Simulation summary

At the HSEsol+SOC level, Pt8CuAg3 (P-4m2, No. 115) (remark: doubtful) shows an electronic DOS in a window of about ±0.4 eV centered on the Fermi energy of 0.322 states/eV per atom.
According to vdW-DF, Sr6Si2SO (C2/m, No. 12) (remark: doubtful: the cell and its end members may not have kept one structure) has a mixing energy relative to Sr3SiO and Sr3SiS in the Imma structure of 25.78 meV atom⁻¹.
According to hybrid DFT (HSE06), a cadmium dopant on an aluminum site in HfGaAl2 (I4/mmm, No. 139) (1/18 substitution) has an electronic DOS in a window of about ±0.4 eV centered on the Fermi energy of 0.263 states/eV per atom.
At the DFT-PBEsol level, a (10-10)-oriented MgCN2 surface (R-3m, No. 166) (7.5 Å thick layer) shows a WF of 4.28 eV.
According to SevenNet-0 (machine-learned potential), an yttrium dopant on a barium site (8-fold site) in Ba3Zn2Sn2 (C2/m, No. 12) (1/12 substitution) has a substitution energy E_sub of 0.22 eV.
According to hybrid DFT (HSE06), a neutral Cu-on-Al antisite (site 5 of 6) in Pt3CuAl6 (P3m1) (40-atom cell, from the pure elements) (remark: doubtful: it includes the strain energy of another functional's geometry) has a defect formation energy of 1.29 eV.
According to hybrid DFT (HSE06), a (110)-oriented BaCuBi surface (I41md, No. 109) (6.6 Å thick layer) has an E_vac − E_CBM of 2.78 eV.
According to DFT-PBEsol, a (100)-oriented Zr2Ge surface (I4/mmm, No. 139) (5.8 Å thick layer) has a WF of 3.59 eV.
According to HISS, a (110)-oriented Sc2NiGa surface (P4/mmm, No. 123) (4.5 Å thick layer) (remark: doubtful: it includes the strain energy of another functional's geometry) has a surface energy σ of 1.39 J m⁻².
According to DFT-PBEsol, Al substituting for Cd in Cs2CdI4 (P21/m) (1 in 4) has a net μ_spin per cell of 1 Bohr magnetons and a largest single-site spin moment (m_max) of 0.305 Bohr magnetons.
At the HSE06+D3(BJ) level, a sulfur dopant on an oxygen site (3-fold site) in orthorhombic CuGeO3 (1/18 substitution) (remark: not the ground state) shows a calculated largest eigenvalue gap in the neighborhood of the Fermi level of 2.759 eV, a calculated gap between the highest occupied and lowest unoccupied levels of 2.759 eV, a net μ_spin per cell of 6 Bohr magnetons and a largest single-site spin moment (m_max) of 0.780 Bohr magnetons. As measured, undoped CuGeO3 (orthorhombic chain germanate, Pmma) has a band gap of 3.5 eV (optical absorption).
According to PET-OMat-S (machine-learned potential), BaIn4Ge2 (P42/mnm, No. 136) (remark: without LO-TO splitting) has a highest phonon wavenumber at q = 0 (without LO–TO splitting) of 139 cm⁻¹.
At the DFT (r2SCAN) level, a magnesium dopant on a zinc site (site 1 of 2) in SrZn3 (Pmmn, No. 59) (with 4.17% magnesium) shows a lattice parameter a of 4.330 Å, a b-axis lattice constant of 6.900 Å, a c-axis length of 6.055 Å, a ⟨d⟩ from the doped site to its 6 NNs of 2.692 Å and a change in cell volume per atom of 1.412 %.
According to DFT (LDA), the (001) surface of Ca2NbN3 (C2/c) (5.3 Å film) has an E_vac − E_CBM of 1.39 eV.
At the PET-OMAD-S (machine-learned potential) level, an arsenic dopant on a tellurium site in ordered MgSe0.5Te0.5 (P4/mmm, No. 123) (1/8 substitution) shows a substitution energy E_sub of 1.07 eV.
At the hybrid DFT (HSE06) level, AgCuAlInTe4 (I-4, No. 82) shows a formation energy of -0.45 eV/atom.
At the DFT (r2SCAN) level, Hf2Rh6C (Fm-3m, No. 225) shows a lattice parameter a of 7.972 Å, a calculated density of 12.93 g cm⁻³, a mean NN distance of 2.200 Å and a separation of the closest pair of atoms of 2.023 Å.
At the DFT (LDA) level, NaCr5Se8 (C2/m) shows a largest single-site spin moment (m_max) of 3.374 Bohr magnetons.
According to hybrid DFT (HSE06), a neutral N interstitial in YHf2Zr3N6 (P-1) (36-atom cell, from the pure elements) (remark: doubtful: it includes the strain energy of another functional's geometry) has a defect formation energy of 2.54 eV.
At the r2SCAN+SOC level, a tin dopant on an aluminum site (site 1 of 4) in Ga2Al2NP3 (Pm, No. 6) (1/8 substitution) shows a substitution energy E_sub of 2.42 eV.
At the hybrid DFT (HSE06) level, a (110)-oriented SrSbS2I surface (P21/m, No. 11) (8.4 Å thick layer) shows an E_vac − E_CBM of 3.65 eV.
According to hybrid DFT (HSE06), In8Se (I4/mmm) has an electronic DOS in a window of about ±0.2 eV centered on the Fermi energy of 0.415 states/eV per atom.
According to DFT (LDA), a (11-20)-oriented Ti2InN surface (R3m, No. 160) (4.6 Å thick layer) has a WF of 3.94 eV.
At the SevenNet-l3i5 (machine-learned potential) level, hexagonal perovskite Ba5Ta4O15 shows a formation energy of -3.02 eV/atom.
According to DFT-PBEsol, an indium dopant on a cadmium site in Rb2CaCdF6 (Fm-3m, No. 225) (1/4 substitution) (remark: doubtful: the moment doesn't fit the electron count, so bands are partly filled on this k-mesh) has a net μ_spin per cell of 0.750 Bohr magnetons and a largest single-site spin moment (m_max) of 0.191 Bohr magnetons.
According to DFT (LDA), a (100)-oriented ordered Cd0.4Zn0.6Se surface (I-4m2, No. 119) (6.1 Å thick layer) (remark: doubtful: it includes the strain energy of another functional's geometry) has a surface energy σ of 0.50 J m⁻².
According to MACE-MPA-0 (machine-learned potential), a neutral arsenic-site vacancy (site 5 of 5) in In2Ga2BAs5 (Cm, No. 8) (50-atom supercell, elemental reference states) has a defect formation energy of 0.94 eV.
At the rev-vdW-DF2 level, W substituting for V in Ti2VMoC4 (R3m) (1 in 4) shows an electronic DOS in a window of about ±0.4 eV centered on the Fermi energy of 0.363 states/eV per atom.
At the SOGGA11 level, a neutral silver self-interstitial in ordered SrAg2In1.5Al0.5 (P-4m2, No. 115) (30-atom supercell) shows an electronic DOS in a window of about ±0.4 eV centered on the Fermi energy of 0.466 states/eV per atom.
At the MS-PBEl level, Cd substituting for Cu in Cu2ZnSnS4 (I-42m) (1 in 10) (remark: doubtful: it includes the strain energy of another functional's geometry) shows a substitution energy E_sub of 0.24 eV.
According to Hartree-Fock, Ba4Na4SeS3F4 (I4mm) (remark: doubtful: it includes the strain energy of another functional's geometry) has a mixing energy relative to BaNaSeF and BaNaSF in the P4/nmm structure of 2.294 meV atom⁻¹.
According to hybrid DFT (HSE06), a vanadium dopant on a titanium site (site 1 of 4) in Ti4ZnAl11 (P4mm, No. 99) (with 12.5% vanadium) has an electronic DOS in a window of about ±0.4 eV centered on the Fermi energy of 0.269 states/eV per atom.